DFT results

| Crystal | Symmetry | System | Functional | Result | observed |
|---|---|---|---|---|---|
| orthorhombic TaCoGe | No. 62 | - | r2SCAN | average volume per atom 14 Å^3/atom | - |
| tetragonal CaNi4Ge6 | No. 121 | - | MACE-MPA-0 (machine-learned potential) | formation enthalpy -0.3 eV atom⁻¹ | - |
| tetragonal Fe6GaSi | No. 123 | substitutional osmium on the iron site (site 2 of 3), 8.33% Os doping | r2SCAN | mean density of states in a window of roughly ±0.4 eV centred on EF 0.728 states/eV per atom; spin polarisation of the electronic states near the Fermi level -39.37 %; total spin moment per cell 25.59 Bohr magnetons; largest local magnetic moment (spin contribution) 2.610 Bohr magnetons | - |
| Mn8GaGe3 | Amm2 | - | r2SCAN | average volume per atom 15 Å^3/atom | - |
| hexagonal MgYRh(10-10) surface | No. 189 | 18.8 Å slab | PBEsol | surface energy σ 1.3 J/m^2 | - |
| wurtzite-stannite Cu2HgSiSe4 | - | substitutional iron on the copper site, substituted fraction x = 1/8 | CAM-B3LYP | calculated energy gap between occupied and unoccupied states 2.998 eV; total spin moment per cell 3 Bohr magnetons; largest local magnetic moment (spin contribution) 2.778 Bohr magnetons | - |
| tetragonal Zr4RhGa | No. 97 | - | PBEsol | formation enthalpy -0.5 eV atom⁻¹ | - |
| monoclinic ordered Sn0.25Ge0.75Se0.75Te0.25(010) surface | No. 8 | 8.1 Å slab | r2SCAN | calculated smallest direct gap 1.154 eV | - |
| cubic MnIrCoAl | No. 216 | - | r2SCAN | elastic constant C12 157.1 GPa; elastic constant C44 150.6 GPa; largest local magnetic moment (spin contribution) 3.215 Bohr magnetons; ν (Hill average) 0.270; longitudinal wave velocity of the polycrystalline aggregate 5.681 km/s; polycrystalline transverse sound velocity 3.189 km/s | - |
| tetragonal Pt3Ag2 | No. 139 | - | r2SCAN+D3(BJ)+SOC | mean density of states in a window of roughly ±0.2 eV centred on EF 0.941 states/eV per atom | - |
| monoclinic BiIn3S6 | No. 11 | - | HISS+SOC | calculated smallest direct gap 2.376 eV | - |
| rhombohedral Ti4TaAl2C3 | No. 160 | - | N12 | mean density of states in a window of roughly ±0.4 eV centred on EF 0.366 states/eV per atom | - |
| orthorhombic BaIn2Te4 | No. 66 | - | HSE06 | lattice constant a 7.215 Å; unit-cell parameter b 12.22 Å; cell parameter along the c axis 12.33 Å | a = 7.142, b = 12.034, c = 12.107 Å (single crystal, 298 K, single-crystal X-ray diffraction, on the paper's own axes) |
| trigonal LiSrCuF6 | No. 149 | neutral helium interstitial, 27-atom host supercell | HSE06 | calculated largest energy gap near the Fermi level 4.905 eV; calculated energy gap between occupied and unoccupied states 4.185 eV; total spin moment per cell 6 Bohr magnetons; largest local magnetic moment (spin contribution) 1.315 Bohr magnetons | - |
| Ba3CaSe4 | Cmmm | - | PET-MAD-S 1.6 (machine-learned potential) | bulk elastic modulus 42 GPa | - |
| monoclinic Sr7In3O2 | No. 10 | neutral strontium monovacancy (site 4 of 4), 24-atom host supercell, chemical potentials taken from the elemental phases | r2SCAN | defect formation enthalpy ΔHf 1.3 eV | - |